Calculated properties

| compound | symmetry | case | functional | remark | result | measured |
|---|---|---|---|---|---|---|
| HfTiAl | P63/mmc | - | DFT (r2SCAN) | - | E_form -0.34 eV per atom | - |
| Sr2PbO4-type cadmium orthostannate | - | - | r2SCANh | - | mean atomic volume 12.6 Å³/atom | volume = 12.51 Å³/atom (diffraction) |
| ordered Mg0.8Hg0.2S | R3m | - | r2SCANh | - | mean atomic volume 23.2 Å³/atom | - |
| perovskite dysprosium indate | - | - | r2SCAN+rVV10 | - | E_form -2.91 eV per atom | - |
| ordered AlSb0.5P0.5 | R3m | temperature: 300, mass of: Al, mass: 69.7 | Boltzmann equation in r2SCAN, with Al's mass set to 69.7 | - | off-diagonal share of the phonon thermal conductivity at 300 K from r2SCAN Boltzmann transport with one atomic species assigned a different mass 0.21 %; four-phonon contribution to the total scattering rate of heat-carrying phonons at 300 K with one element's mass modified (BTE, r2SCAN) 11.3 %; Λ_50 at 300 K (phonon BTE, r2SCAN, mass of one element changed) 249.0 nm; r2SCAN phonon thermal conductivity in the a direction at 300 K from Boltzmann transport theory with one element's mass artificially altered 29.05 W/m-K; r2SCAN lattice thermal conductivity κ_lat in the b direction at 300 K from the Boltzmann transport equation with one element's mass altered 29.05 W/m-K; κ_ph ∥ c (300 K, phonon BTE, DFT-r2SCAN, modified mass for one element) 25.35 W/m-K | - |
| (116) Ir3WTi4 surface | I4/mmm | - | DFT (r2SCAN) | - | surface energy γ 2.62 J m⁻² | - |
| InZn2CuSe4 | I-42m | - | PBEsol, with HSE06's band energies | - | share of electron resistivity from LA and TA phonon scattering (nearest 5%) 0.00 %; momentum relaxation time τ_m of electrons 130 fs; μ_e (best axis, full e–ph matrix elements) 2000 cm2/V·s; magnitude of the Seebeck coefficient at an electron concentration of 10¹⁸ cm⁻³ in that model 200 μV/K; HSE06 electron DOS effective mass 0.12 m₀; μ_n in the basal plane of a hexagonal, trigonal or tetragonal structure 2000 cm2/V·s | - |
| MgBeTe2 | I-42d | - | PBEsol, with HSE06's band energies | - | share of electron resistivity from LA and TA phonon scattering (nearest 5%) 5 %; momentum relaxation time τ_m of electrons 54 fs; μ_e (best axis, full e–ph matrix elements) 280 cm2/V·s; magnitude of the Seebeck coefficient at an electron concentration of 10¹⁸ cm⁻³ in that model 320 μV/K; HSE06 electron DOS effective mass 0.38 m₀; μ_n in the basal plane of a hexagonal, trigonal or tetragonal structure 280 cm2/V·s | - |
| MgSb2Se4 | C2/m | - | r2SCAN+rVV10 | - | mean atomic volume 26.7 Å³/atom | - |
| sodium erbium tetrafluoride | I41/amd | - | PBE0 | 4f moments left out | net magnetization 0.00 μB per atom | - |
| copper(II) gallate | I41/amd | - | r2SCAN+U, with HSE06's ε∞ | - | maximum zone-center phonon frequency with LO-TO splitting 700 cm^-1 | - |
| AlNi4Si3 | R3 | - | DFT (r2SCAN) | - | theoretical band gap 0.00 eV | - |